When Bi replacing Mo (Bi_Mo) (next to 4 S and 2 Se) in a sheet of MoSSe (Bi doping level: 12.5%) is calculated with r2SCAN (remark: doubtful: the moment doesn't fit the electron count, so bands are partly filled on this k-mesh), the computed largest eigenvalue gap in the neighborhood of the Fermi level is 0.290 eV and the computed gap between the highest occupied and lowest unoccupied levels is 0.000 eV.

We ran PBE on a neutral S vacancy defect (Vac_S) (site 3 of 4) in monoclinic Sn₄S₅Se₂Te (No. 8) (supercell size: 24 atoms) and found that its computed largest eigenvalue gap in the neighborhood of the Fermi level is 0.314 eV and its computed gap between the highest occupied and lowest unoccupied levels is 0.314 eV.

We ran PBE on orthorhombic GeSi₃O₈ (No. 65) and found that its computed largest eigenvalue gap in the neighborhood of the Fermi level is 3.942 eV and its computed gap between the highest occupied and lowest unoccupied levels is 3.942 eV.

When a neutral Mg vacancy (site 2 of 2) in Mg3Zn2O5 (R-3m) (40-atom cell) is calculated with PBEsol, the computed largest eigenvalue gap in the neighborhood of the Fermi level is 2.707 eV and the computed gap between the highest occupied and lowest unoccupied levels is 0.000 eV.

We ran HSE06@PBE on C substituting for N (site 2 of 6) in GaAl5N6 (Cm) (1 in 18) and found that its computed largest eigenvalue gap in the neighborhood of the Fermi level is 2.917 eV, its computed gap between the highest occupied and lowest unoccupied levels is 1.230 eV, its net μ_spin per cell is 1 μ_B and its largest local magnetic moment (spin contribution) is 0.179 μ_B.

When As replacing Te (As_Te) (site 4 of 5) in rhombohedral Zn₃Mg₂Te₅ (No. 160) (substitution level 1/20) is calculated with PBEsol, the computed largest eigenvalue gap in the neighborhood of the Fermi level is 1.330 eV and the computed gap between the highest occupied and lowest unoccupied levels is 0.000 eV.

We ran PBE on monoclinic SnGe₂SiO₈ (No. 5) and found that its computed largest eigenvalue gap in the neighborhood of the Fermi level is 2.954 eV and its computed gap between the highest occupied and lowest unoccupied levels is 2.954 eV.

We ran PBE0@PBE on a neutral S vacancy defect (Vac_S) (site 3 of 4) in orthorhombic MoW₃S₈ (No. 44) (supercell size: 24 atoms) and found that its computed largest eigenvalue gap in the neighborhood of the Fermi level is 1.612 eV and its computed gap between the highest occupied and lowest unoccupied levels is 1.612 eV. Measurements on Mo0.25W0.75S2 (alloy, P63/mmc) find an optical gap of 1.9 eV (1 layer, reflectance contrast at room temperature).